First-principles data

LuAlSn (Imma) | PET-OMAD-S (machine-learned potential) (remark: without LO-TO splitting) | top zone-centre optical mode 379 cm⁻¹
NbTaC2 (R-3m, rhombohedral), at 6 GPa | GGA-PBEsol (remark: without LO-TO splitting) | top zone-centre optical mode 691 cm⁻¹
Al2InP3 (P3m1, trigonal) | DFT-LDA (remark: without LO-TO splitting) | top zone-centre optical mode 443 cm⁻¹
NaAuTe (P63/mmc) | MACE-MPA-0 (machine-learned potential) (remark: without LO-TO splitting) | top zone-centre optical mode 141 cm⁻¹
BiAsSeTe2 (R3m, rhombohedral), on the lattice of BiSbSeTe2 | PBE+D3(BJ) (remark: without LO-TO splitting) | top zone-centre optical mode 179 cm⁻¹
Ge2SSe, ultrathin sheet | PET-OMat-S (machine-learned potential) (remark: without LO-TO splitting) | top zone-centre optical mode 317 cm⁻¹
SiGe7 (P-43m), +2% biaxial strain in the (110) plane | GGA-PBEsol (remark: without LO-TO splitting) | top zone-centre optical mode 366 cm⁻¹
SnIn2Ag3 (P4/mmm, tetragonal) | DFT-LDA (remark: without LO-TO splitting) | top zone-centre optical mode 132 cm⁻¹
Ag2La (P6/mmm, hexagonal) | GGA-PBE (remark: without LO-TO splitting) | top zone-centre optical mode 153 cm⁻¹
ReW2O9 (Cmmm, orthorhombic) | PET-OMAD-S (machine-learned potential) (remark: without LO-TO splitting) | top zone-centre optical mode 931 cm⁻¹
TaRu3 (Pm-3m), +1% uniaxial strain along [110] | GGA-PBEsol (remark: without LO-TO splitting) | top zone-centre optical mode 208 cm⁻¹
TiZrC2 (R-3m, rhombohedral) | GGA-PBEsol (remark: without LO-TO splitting) | top zone-centre optical mode 686 cm⁻¹
Cu6S4SeTe (P3m1, trigonal) | GGA-PBEsol (remark: without LO-TO splitting) | top zone-centre optical mode 337 cm⁻¹
tiemannite (HgSe), +1.5% biaxial strain in the (001) plane, other dimensions held | DFT-LDA (remark: without LO-TO splitting) | top zone-centre optical mode 124 cm⁻¹; vs observed: unstrained HgSe (F-43m): highest zone-centre phonon = 132 cm⁻¹ (far-infrared reflectivity)
B6P5As (Cm, monoclinic) | GFN1-xTB (tight binding) (remark: without LO-TO splitting) | top zone-centre optical mode 774 cm⁻¹
trigonal Te (P3121), +2% biaxial strain in the (0001) plane, other dimensions held | PET-OMat-S (machine-learned potential) (remark: without LO-TO splitting) | top zone-centre optical mode 132 cm⁻¹; vs observed: unstrained Te (crystalline tellurium, P3121): highest zone-centre phonon = 142 cm⁻¹ (Raman scattering)
B1 LaS | r2SCAN meta-GGA (remark: without LO-TO splitting) | top zone-centre optical mode 258 cm⁻¹
Zn3CaO4 (R3m, rhombohedral) | rigid-ion Morse (force field) (remark: without LO-TO splitting) | top zone-centre optical mode 707 cm⁻¹
CaSrAsI (Pmm2, orthorhombic) | r2SCAN meta-GGA (remark: without LO-TO splitting) | top zone-centre optical mode 240 cm⁻¹
PdCo (P-6m2, hexagonal), +1.5% uniaxial strain along [0001], other dimensions held | EAM (force field) (remark: without LO-TO splitting) | top zone-centre optical mode 247 cm⁻¹
Zr2GeSiO8 (Cmm2, orthorhombic) | SevenNet-l3i5 (machine-learned potential) (remark: without LO-TO splitting) | top zone-centre optical mode 806 cm⁻¹
WTiCo2O8 (Amm2, orthorhombic) | PET-OMat-S (machine-learned potential) (remark: not the ground state; without LO-TO splitting) | top zone-centre optical mode 910 cm⁻¹
SnHfSe4, ultrathin sheet | PET-OMat-S (machine-learned potential) (remark: without LO-TO splitting) | top zone-centre optical mode 233 cm⁻¹
corundum-type Ga2O3 | r2SCAN meta-GGA (remark: without LO-TO splitting) | top zone-centre optical mode 700 cm⁻¹; vs observed: Ga2O3 (corundum, R-3c): highest zone-centre phonon = 686.7 cm⁻¹ (film, Raman scattering)
BaPbSn2O6 (Amm2) | r2SCAN meta-GGA (remark: without LO-TO splitting) | top zone-centre optical mode 706 cm⁻¹
GaHg3N (Pm-3m, cubic) | GGA-PBEsol (remark: without LO-TO splitting) | top zone-centre optical mode 296 cm⁻¹
Ga2AlAs2Sb (Imm2), -2.25% uniaxial strain along [100], other dimensions held | PET-OMAD-S (machine-learned potential) (remark: without LO-TO splitting) | top zone-centre optical mode 360 cm⁻¹
NaAgTe (P4/nmm) | PBE+SOC (remark: without LO-TO splitting) | top zone-centre optical mode 135 cm⁻¹
rutile HfO2 (P42/mnm) | PET-OMat-S (machine-learned potential) (remark: without LO-TO splitting) | top zone-centre optical mode 775 cm⁻¹; vs observed: HfO2 (P21/c): highest zone-centre phonon = 773 cm⁻¹ (Raman scattering)
PdTe2 (Pa-3) | PET-MAD-S 1.6 (machine-learned potential) (remark: without LO-TO splitting) | top zone-centre optical mode 137 cm⁻¹
MgZnO2 (P3m1), +4.5% shear strain between [1-100] and [11-20] | DFT-LDA (remark: doubtful; without LO-TO splitting) | top zone-centre optical mode 566 cm⁻¹
Al4Cu3Ni (P4/mmm, tetragonal) | PET-OMat-S (machine-learned potential) (remark: without LO-TO splitting) | top zone-centre optical mode 338 cm⁻¹